First-principles data

Al1 Co4 Ni3 [P4/mmm, No. 123], cell parameters taken from Ti₃Co₄Al / PBEsol / N(E) within ~0.2 eV of E_F 1.813 states/eV per atom / spin polarization ratio near the Fermi energy -76.99 % / highest spin magnetic moment among all atomic sites 1.528 Bohr magnetons
Co1 Pt3 [I4/mmm, No. 139] / LDA / atomic volume 13.7 Å^3/atom; vs experiment: Co1 Pt3 (Pm-3m): volume = 14.06 Å³/atom (diffraction)
Mo3 W4 [R-3m, No. 166] / r2SCAN / atomic volume 15.8 Å^3/atom
Co6 Ni1 Ru1 [P4/mmm, No. 123] / r2SCAN / calculated band gap 0.00 eV